We ran LDA+U on CdI2-type NiO2 and found that its theoretical band gap is 1.13 eV.
As measured, Si0.5Ge0.5 (alloy, amorphous) has an optical gap of 1.45 eV (film, hydrogenated a-Si,Ge:H, about 50 at.% Ge, glow discharge, Tauc plot). We ran PBE0@PBE on the (100) surface of SiGe [C2/m] (12.8 Å film, hydrogen-capped) and found that its theoretical band gap is 2.12 eV.
When the (10-11) surface of Rb2CO3 [P63/mcm] (4.1 Å film) is calculated with PBE0@PBE, the theoretical band gap is 4.88 eV.
We ran r2SCAN+D3(BJ) on a sheet of monoclinic Hf2S3Se3Ti [Cm, #8] (layer count 1) and found that its theoretical band gap is 0.52 eV.
We ran PBE on rhombohedral Li2NbO6Ta [R3, #146] and found that its theoretical band gap is 3.50 eV.
When orthorhombic ordered AlP0.6As0.4 [Imm2, #44] is calculated with PBE, the theoretical band gap is 1.43 eV.
We ran PBEsol on tetragonal BaO2 and found that its theoretical band gap is 2.00 eV.
We ran SCAN on the (1 0 0) face of orthorhombic Al2Ga2InP5 [Imm2, #44] (t_film = 5.9 Å) and found that its theoretical band gap is 0.37 eV.
We ran HSE06@PBE on Cd5SSe2Te2 [Cm] and found that its theoretical band gap is 1.05 eV.
We ran HSE06@PBE on tetragonal Al2As3Ga [I-4m2, #119] and found that its theoretical band gap is 1.98 eV.
We ran optB88-vdW on a sheet of monoclinic HfSe8TiZr2 [P2/m, #10] (layer count 1) and found that its theoretical band gap is 0.19 eV.
We ran LDA on the (1 0 0) face of monoclinic CNa4O6Zr [C2, #5] (t_film = 9.3 Å) and found that its theoretical band gap is 2.79 eV.
We ran PBE on cubic CHf4N3 [Pm-3m, #221] and found that its theoretical band gap is 0.00 eV.
Experimentally, bulk GeTe (distorted rock salt, R3m) has a band gap of 0.6 eV. When the (11-20) face of alpha-GeTe (t_film = 8.3 Å) is calculated with HSE06@PBE, the theoretical band gap is 0.91 eV.
We ran r2SCAN on triclinic CaIn2Pd4Sr3 [P1, #1] and found that its theoretical band gap is 0.00 eV.
We ran r2SCAN on a (001) film of NiP2 (approx. thickness 14 Å, Se instead of the outermost P) and found that its theoretical band gap is 0.00 eV.
When CsTlSnCl6 [F-43m] is calculated with r2SCAN+rVV10, the theoretical band gap is 2.95 eV.
We ran PBE+D3(BJ) on Sn2SSe3 [Pm] and found that its theoretical band gap is 0.54 eV.
When the (0 1 0) face of monoclinic ordered CdS0.25Se0.75 [Cm, #8] (t_film = 6.5 Å) is calculated with HSE06@PBE, the theoretical band gap is 2.54 eV.
When the (110) surface of SnGe [F-43m] (8.8 Å film, hydrogen-capped) is calculated with optB88-vdW, the theoretical band gap is 0.58 eV.
We ran PBE on the (0 1 0) face of orthorhombic AsGaInSb [Pmm2, #25] (t_film = 6.6 Å) and found that its theoretical band gap is 0.00 eV.
We ran PBEsol on orthorhombic CSeTi4 [F222, #22] and found that its theoretical band gap is 0.00 eV.
We ran PBE on the (11-20) face of rhombohedral Al5N2P3 [R3m, #160] (t_film = 7.2 Å) and found that its theoretical band gap is 1.59 eV.
When the (1 0 0) face of orthorhombic Al2Ti [Cmmm, #65] (t_film = 9.8 Å) is calculated with PBE, the theoretical band gap is 0.00 eV.